DFT results

Mg6SO3Se2 in #1, pressurized to 6 GPa by PET-MAD-S 1.6 (machine-learned potential) → volume 14.8 Å³/atom
CaPd3Au2 in #191 by PET-OMat-S (machine-learned potential) → volume 19.4 Å³/atom
TiMoSi2C4 in P3m1, at 8 GPa by r²SCAN+SOC → volume 11.3 Å³/atom
HgGe2Sn2Te5 in #44 by DFT-PBEsol → volume 28.0 Å³/atom
LaLuSeS in #8 by r²SCAN+SOC → volume 23.7 Å³/atom
ordered MoS0.5Se1.5 in #12 by rVV10 → volume 20.6 Å³/atom
HfSi5C6 in R3, +1.5% biaxial strain in the (0001) plane by GFN1-xTB (tight binding) → volume 12.3 Å³/atom
H3S2 in #1, pressurized to 1.5 GPa by r²SCAN+rVV10 → volume 13.2 Å³/atom
AlTi in Cmme by DFT-PBEsol (remark: doubtful: it relaxed to a cell whose proportions differ from the given one's by over 8%) → volume 16.1 Å³/atom
ordered In0.75Ga0.25Se0.75S0.25 in #8, pressurized to 4 GPa by PET-MAD-S 1.6+D3(BJ) (machine-learned potential) → volume 24.8 Å³/atom
CaSiN2 in #122 by DFT (LDA) → volume 11.6 Å³/atom [experiment: CaSiN2 (Pbca): volume 12.11 Å³/atom (150 K, diffraction)]
Y2CoNiSe6 in R-3 by DFT-r2SCAN → volume 20.0 Å³/atom
full-Heusler Co2FeAl, uniaxial [001] strain of -3.6% by DFT-r2SCAN → volume 11.2 Å³/atom
Sc3PtCu2 in #10 by DFT-r2SCAN → volume 17.2 Å³/atom
Hf2TaAlC4 in #47 by PET-OMAD-S (machine-learned potential) → volume 11.4 Å³/atom
YHBrI in R3m by HSE06+D3(BJ) → volume 23.1 Å³/atom
ordered Sn0.5Ge0.5 in #187, uniaxial [0001] strain of -1% by DFT-r2SCAN → volume 28.6 Å³/atom
MgSe in R3m, -1.6% uniaxial strain along [1-100] by DFT-PBEsol → volume 26.0 Å³/atom
GaPO4 in #82 by B1WC → volume 15.2 Å³/atom [experiment: GaPO4 (P3121): volume 12.74 Å³/atom (293 K, diffraction)]
AgSb in #225 by LAK → volume 26.1 Å³/atom
Mo2Si in #140 by DFT-r2SCAN → volume 14.4 Å³/atom
Nb6GaBi in #200 by DFT-r2SCAN → volume 18.3 Å³/atom
BaSbO3 in #148, -2.25% (11-20) biaxial strain by BEEF-vdW → volume 15.3 Å³/atom
SiCl4 in #121 by r²SCAN+D3(BJ) → volume 28.3 Å³/atom